DFT results

ordered Zr₀.₅Ti₀.₅Si (#25), P = 6 GPa; DFT (r2SCAN); average volume per atom 15.7 Å³/atom
ordered GeS₀.₈Se₀.₂ (#87); DFT-PBEsol; average volume per atom 19.5 Å³/atom
AlB2-type ZrB₂ (#191), -2% axial strain in the [0001] direction; DFT-PBEsol; average volume per atom 10.0 Å³/atom; vs observed: unstrained ZrB2 (P6/mmm): volume = 10.18 Å³/atom (diffraction)
CaH₂ (#225), initial space group Pa-3; DFT (LDA); average volume per atom 12.4 Å³/atom; vs observed: CaH2 (Pnma): volume = 11.98 Å³/atom (diffraction)
W2VTaS8 (Imm2); rev-vdW-DF2; average volume per atom 18.1 Å³/atom
Bi₂RuTiO₆ (#166), P = 6 GPa; MACE-MPA-0+D3(BJ) (machine-learned potential) (remark: doubtful: it relaxed to a cell whose proportions differ from the given one's by over 8%); average volume per atom 12.3 Å³/atom
Bi₈O₈Te₃S (#123); DFT-PBEsol; average volume per atom 19.3 Å³/atom
In₅AlP₄As₂ (#156), biaxially strained by +2% in the (11-20) plane; DFT (r2SCAN); average volume per atom 26.4 Å³/atom
cotunnite (PbCl₂); DFT-PBEsol; average volume per atom 25.6 Å³/atom; vs observed: volume = 25.91 Å³/atom (diffraction)
NiAu₂ (#12), P = 16 GPa; hybrid DFT (HSE06) (remark: doubtful: the cell isn't fully relaxed); average volume per atom 14.5 Å³/atom
NbVRu₃Pb₂ (#160); PET-OMAD-S (machine-learned potential); average volume per atom 17.3 Å³/atom
FeSi (#14), -0.8% axial strain in the [100] direction; CHGNet 0.3.0 (machine-learned potential); average volume per atom 10.9 Å³/atom